First-principles data

| Formula | Space group | Functional | Remark | Result | experiment |
|---|---|---|---|---|---|
| Sr2Pr2NiCrO8 | Amm2 | r2SCAN+U | 4f moments left out | maximum local magnetic moment 1.68 μ_B; μ<sub>0M</sub> 0.26 T; E(lowest non-FM order) − E(FM) 2 meV per magnetic atom | - |
| HfGeF<sub>8</sub> | P4<sub>2</sub>/m, #84 | r2SCAN+rVV10 | - | E<sub>form</sub> -3.32 eV per atom | - |
| ZrVN | P4/nmm, #129 | GGA-PBE | - | modulus of rigidity 132 GPa; Young's modulus E 329 GPa | - |
| Ti<sub>4</sub>Fe<sub>9</sub>Ga<sub>3</sub> | Pm-3m, #221 | GGA-PBE | - | mean atomic volume 12.2 A^3/atom | - |
| bismuth selenide iodide | P3m1, #156 | an optimally tuned hybrid (PBE-based, with a spin-orbit correction) | - | calculated optimally tuned hybrid-functional separation between the lowest direct gap and the fundamental gap 0.00 eV | - |
| trivanadium tetrasulfide | C2/m, #12 | GGA-PBE | - | modulus of rigidity 70.3 GPa; Young's modulus E 170 GPa | - |
| BaAgSF | P4/nmm, #129 | DD-r2SCANH with spin-orbit coupling | - | offset of the lowest direct gap above the band gap computed with DD-r²SCANH 0.00 eV | - |
| SrCaPd | R3m | r²SCAN | - | calculated E<sub>g</sub> 0.00 eV | - |
| MnWF<sub>5</sub> | Amm2, #38 | r2SCAN+U | - | mean atomic volume 16.6 A^3/atom | - |
| CsMgAlF6 | Imma | HSE | - | calculated E<sub>g</sub> 9.36 eV | - |
| PuHf<sub>2</sub>O<sub>6</sub> | P2<sub>1</sub>/c, #14 | HSE | - | calculated min. direct gap 2.95 eV | - |
| CaGeN2 | I-42d | r²SCAN | - | mean atomic volume 13.1 A^3/atom | - |
| LuAlB<sub>4</sub> | Cmmm, #65 | GGA-PBE | - | mean atomic volume 9.8 A^3/atom | volume 9.88 Å³/atom (298 K, diffraction) |
| LiAsSe2 | R-3 | r²SCAN | - | calculated E<sub>g</sub> 1.83 eV | LiAsSe2 (Cc): band gap 1.11 eV (powder) |
| Sm<sub>2</sub>Au<sub>2</sub>Cd | P4/mbm, #127 | r²SCAN | - | ρ 10.98 g cm⁻³; energy relative to competing phases 2 meV per atom; total density of states (TDOS) at E<sub>F</sub> 0.75 per eV per atom | - |
| BeB<sub>2</sub>S<sub>4</sub> | I-42m, #121 | HSEsol | - | mean atomic volume 13.6 A^3/atom | - |
| TlAuS<sub>2</sub> | C2/c, #15 | r²SCAN | - | mean atomic volume 28.4 A^3/atom | - |
| spinel manganese thiochromite | - | HSE | - | mean atomic volume 18.7 A^3/atom | volume 18.45 Å³/atom (diffraction) |
| TlCdF3 | Pnma | r2SCAN+rVV10 | - | E<sub>form</sub> -2.25 eV per atom | - |
| TlFeS2 | I-4m2 | r²SCAN | - | magnetic moment per atom 0.00 Bohr magnetons per atom | - |
| Rb2NiP2 | Cmcm | r2SCAN+rVV10 | - | maximum local magnetic moment 0.15 μ_B; μ<sub>0M</sub> 0.05 T; magnitude of the spin polarisation P at the Fermi energy 47 %; E(lowest non-FM order) − E(FM) 11 meV per magnetic atom | - |
| NaZnN | P4/nmm, #129 | r²SCAN | - | ρ 4.51 g cm⁻³; energy relative to competing phases 70 meV per atom; E<sub>coh</sub> 2.49 eV per atom | - |
| GdHg2In5 | I4/mmm | r²SCAN | - | mean atomic volume 25.1 A^3/atom | - |
| EuMnB<sub>4</sub> | Cmmm, #65 | r²SCAN | - | modulus of rigidity 168 GPa; Young's modulus E 375 GPa | - |
| EuBeSi | P63/mmc | r2SCAN+rVV10 | - | E<sub>form</sub> -0.48 eV per atom | - |
| OsSBr<sub>7</sub> | P1, #1 | r2SCAN+rVV10 | - | E<sub>form</sub> -0.13 eV per atom | - |
| TlAu(NO<sub>2</sub>)<sub>2</sub> | P-1, #2 | r²SCAN | - | mean atomic volume 16.1 A^3/atom | - |
| La4O5Se2 | C2/m | r2SCAN+rVV10 | - | E<sub>form</sub> -3.13 eV per atom | - |
| AuBe5-type ZrNi<sub>5</sub> | - | r²SCAN | - | magnetic moment per atom 0.26 Bohr magnetons per atom | - |
| RbAuSe<sub>2</sub> | P4/mbm, #127 | DD-r2SCANH with spin-orbit coupling | - | calculated E<sub>g</sub> 2.06 eV | - |
| Ba<sub>2</sub>V<sub>3</sub>RuAs<sub>4</sub> | C2/m, #12 | r²SCAN | - | E<sub>form</sub> -0.83 eV per atom | - |
| YAl<sub>2</sub>Ge<sub>2</sub> | P-3m1, #164 | r²SCAN | - | ρ 4.63 g cm⁻³; energy relative to competing phases -22 meV per atom; E<sub>coh</sub> 4.30 eV per atom; total density of states (TDOS) at E<sub>F</sub> 0.29 per eV per atom | - |